DFT results

With r²SCAN, we obtain for Cs2CaCd2S4 [C2/m, monoclinic] (remark: without LO-TO splitting) a highest Γ-point phonon frequency of 295 cm-1. Calculations on Ca3AlO [Pm-3m, cubic] (+1% [110] uniaxial strain) with LDA yield a DOS within ~0.2 eV of E_F of 0.736 states/eV per atom. Calculations on 4H-zinc sulphide (-2.4% [11-20] uniaxial strain) with LDA yield a mean atomic volume of 18.8 Å^3/atom. Experiment gives unstrained ZnS (4-layer polytype, P63mc) a volume of 19.81 Å³/atom (diffraction). Calculations on niobium mononitride [I4_1md, tetragonal] (under biaxial strain of +2.4% in the (001) plane) with CHGNet 0.3.0+D3(BJ) (machine-learned potential) yield a mean atomic volume of 11.0 Å^3/atom. In the lab, unstrained NbN (Fm-3m) shows a volume of 10.57 Å³/atom (diffraction). Calculations on Al2In2P3Sb [Pmm2, orthorhombic] with GGA-PBEsol yield a compression modulus of 67 GPa. With r²SCAN, we obtain for Mg2Zn4S3Te3 [P3m1, trigonal] a computed band gap E_g of 0.92 eV. Calculations on MoN2 [P63/mmc] (-1.2% uniaxial strain along [11-20]) with r²SCAN yield a lowest optical phonon frequency at Γ (imaginary shown as negative) of 160.0 cm-1, an average lattice thermal conductivity at 300 K of 127.2 W/m·K, an in-plane (⊥ c) lattice thermal conductivity at 300 K of 124.2 W/m·K, a c-axis lattice thermal conductivity at 300 K of 133.3 W/m·K and a directionally averaged lattice thermal conductivity at 300 K without isotope scattering of 177.9 W/m·K. With DD-RSH-CAM, we obtain for magnesium metasilicate [C2/m, monoclinic] (under biaxial strain of +2.4% in the (001) plane) a computed band gap E_g of 8.55 eV. As measured, unstrained MgSiO3 (enstatite, Pbca) has a band gap of 8.8 eV (300 K, normal-incidence specular reflectance). Calculations on Cs2ThI2Br4 [C2/m, monoclinic] with r²SCAN yield an enthalpy of formation of -2.09 eV atom⁻¹. Calculations on TaZnRhAl [F-43m, cubic] with PET-OMAD-S (machine-learned potential) yield a mean atomic volume of 14.8 Å^3/atom. Calculations on antiferrodistortive STO (+1.2% shear deformation between [110] and [001]) with HSE (remark: without LO-TO splitting) yield a highest Γ-point phonon frequency of 855 cm-1. Experimentally, unstrained SrTiO3 (cubic perovskite, Pm-3m) has a highest zone-centre phonon of 546.1 cm⁻¹ (single crystal, 300 K, FTIR reflectivity). Calculations on Ga4Al3P3Sb4 [R3m, rhombohedral] (+2.25% shear deformation between [0001] and [1-100]) with HISS yield a computed direct band gap of 0.498 eV, an E(ε) − E(0) of 1.583 meV per atom and a τ of 0.909 GPa.